Computed values

Within r2SCAN + SOC, LiNbCoGa [F-43m] is found to have a r2SCAN gap with the coupling of 1.01 eV. KSb3O4Cl2 [Amm2] was studied in r2SCAN + SOC, where its r2SCAN gap with the coupling equals 2.37 eV. YTaO2(TeO3)2 [Cmce] was studied in r2SCAN + SOC, where its r2SCAN gap with the coupling equals 3.18 eV. Within r2SCAN + SOC, Sr5Nb4O15 [P-3c1] is found to have a r2SCAN gap with the coupling of 3.40 eV. Experimentally, it has a band gap of 4.04 eV (powder, diffuse reflectance onset).